DFT-LDA run on BP (P63/mmc), free-standing 2D crystal, 3 layers finished: IP = 5.34 eV
HSE03 run on ordered AlSe0.5S0.5, neutral vacant selenium site (VSe) in a sheet, 36-atom cell (remark: doubtful) finished: IP = 6.05 eV
hybrid DFT (HSE06) run on InTaS2Se2 (Pm), sheet, 1 layer (remark: doubtful) finished: IP = 6.06 eV
SCAN run on WZ AlAs (10-10), 10.4 Å film finished: IP = 5.60 eV [lab value: AlAs (F-43m): ionisation energy = 6 eV]
rSCAN run on CaO, (001)-cut slab, about 14 Å thick, with Mg for the outermost Ca finished: IP = 5.83 eV
rev-vdW-DF2 run on GeSb2Se2Te2 (R3m), free-standing 2D crystal, 2 layers (remark: doubtful) finished: IP = 4.91 eV
revPBE+D3(BJ) run on BiSbSe3 (R3m), free-standing 2D crystal, 2 layers (remark: doubtful) finished: IP = 5.23 eV
DFT-LDA run on ordered PbZr0.5Ti0.5O3 (0 1 0) (Amm2), 8.0 Å film finished: IP = 5.45 eV
HSE06@PBE run on m-HfO2 (0 0 1), 7.8 Å film finished: IP = 8.46 eV
HSE06@PBE run on BN (Fmm2), free-standing 2D crystal, 1 layer finished: IP = 6.64 eV
DFT (PBEsol) run on GaSe, free-standing 2D crystal finished: IP = 5.88 eV
DFT-LDA run on ordered GaTe0.5Se0.5 (P3m1), free-standing 2D crystal, 2 layers (remark: doubtful) finished: IP = 5.65 eV
HSE06@PBE run on monoclinic Ga2O3 (1 0 0), 11.9 Å film finished: IP = 8.39 eV
rev-vdW-DF2 run on MgSn3O4 (I4mm), sheet, 2 layers (remark: doubtful) finished: IP = 5.33 eV
DFT-LDA run on InAs, (110) film, about 13 Å thick, with P for the outermost As finished: IP = 5.15 eV
DFT (PBE) run on Ga2AsP (Cm), (010) surface, 5.9 Å film finished: IP = 5.46 eV
r2SCAN+D3(BJ) run on AgBiOCl2 (Cmcm), sheet, 2 layers (remark: doubtful: the cells may differ in a second way, such as a distortion that only some of them made, so their differences needn't come from the stated change) finished: IP = 5.29 eV
HSE06@PBE run on corundum-type In2O3 (R-3c), (0001) surface, 9.7 Å film finished: IP = 7.69 eV [lab value: In2O3 (Ia-3): ionisation energy = 8.15 eV]
hybrid DFT (HSE06) run on MnBr2, free-standing 2D crystal finished: IP = 7.31 eV
DFT (r2SCAN) run on wurtzite MgTe (11-20) (P63mc), 6.9 Å film finished: IP = 6.05 eV
PBE+D3 run on SnBeS2 (Cm), sheet, 4 layers (remark: doubtful) finished: IP = 5.94 eV
DFT (PBEsol) run on ordered WTe0.25Se1.75, free-standing 2D crystal (remark: doubtful) finished: IP = 4.95 eV
PBE+D3 run on AlGaInSb3 (11-20) (P3m1), 6.7 Å film finished: IP = 4.56 eV
MS2 run on PbCa2O4 (0 1 0) (Pbam), 9.7 Å film finished: IP = 5.13 eV
DFT (PBE) run on Sr2HfTiO6 (I4/m), (100) surface, 11.3 Å film finished: IP = 6.10 eV
DFT (PBE) run on AlGa2PAs2 (11-20) (P3m1), 8.0 Å film finished: IP = 5.22 eV
PBE+D3(BJ) run on Pt2SSe3 (C2/m), sheet, 1 layer finished: IP = 4.76 eV
DFT (PBEsol) run on GeCrTe3, antimony at the germanium position (SbGe) in a sheet, 1 in 6 (remark: doubtful) finished: IP = 4.99 eV
DFT-LDA run on bct C (1 0 1) (I4/mmm), 6.5 Å film, hydrogen-capped finished: IP = 3.49 eV
HSE06@PBE run on CdCl2 (R-3m), free-standing 2D crystal, 2 layers finished: IP = 8.91 eV
PBE+D3(BJ) run on zinc-blende GaP (1 1 0), 3.9 Å film finished: IP = 5.49 eV [lab value: ionisation energy = 5.95 eV ((110) face)]
HSE06@PBE run on Cd3SeTe2 (1 0 0) (Imm2), 6.8 Å film finished: IP = 5.80 eV